Simulation summary

Ag2HgSnS4 in I-42m, +1% uniaxial strain along [001]
functional: r2SCAN
theoretical smallest direct gap: 0.310 eV
observed: unstrained Ag2HgSnS4 (wurtzite-stannite, Pmn21): band gap 1.32 eV

zinc indium selenide in P-42m, -1% biaxial strain in the (001) plane
functional: HSE06
theoretical smallest direct gap: 1.856 eV
energy relative to the unstrained cell: 0.936 meV/atom
mean in-plane stress, positive in tension: -0.557 GPa
observed: unstrained ZnIn2Se4 (alloy, I-42m): smallest direct gap 1.82 eV

SnGe4Si in Imm2, at 4.5 GPa
functional: HSE06
theoretical smallest direct gap: 0.679 eV

AlP in P42/mnm, +3% biaxial strain in the (100) plane
functional: RS-DDH
theoretical smallest direct gap: 2.192 eV
observed: unstrained AlP (zincblende, F-43m): smallest direct gap 3.62 eV (298 K)

AgAuN4Te2 in P-1, +0.75% uniaxial strain along [010]
functional: HSE06+D3
theoretical smallest direct gap: 1.163 eV
energy relative to the unstrained cell: 0.043 meV/atom
uniaxial stress, positive in tension: 0.077 GPa

AlB2N3 in Cmc2_1
functional: PBEsol
theoretical smallest direct gap: 4.292 eV

Li2HfN2 in P-3m1
functional: HSE06
theoretical smallest direct gap: 3.892 eV

BaCdCu2P2 in P-3m1
functional: HSE06
remark: doubtful
theoretical smallest direct gap: 0.829 eV